tetragonal GaInAlN3 (gallium indium aluminum nitride) (P4mm, no. 99) / PET-OMat-S (machine-learned potential) / K0 166 GPa
K2SnBr6 (P21/c), -0.5% biaxial strain in the (001) plane / r²SCAN / unit-cell parameter a 7.420 angstrom / length of lattice vector b 7.660 angstrom / cell parameter along the c axis 12.88 angstrom / D_calc 3.727 g/cm^3 / ⟨dNN⟩ 2.786 angstrom / shortest Sn–neighbor distance in the first coordination shell 2.622 angstrom [lab value: K2SnBr6 (P21/c): a = 7.435, b = 7.437 Å (single crystal, single-crystal X-ray diffraction, on the paper's own axes); unstrained K2SnBr6 (phase not stated): density 3.783 g/cm³]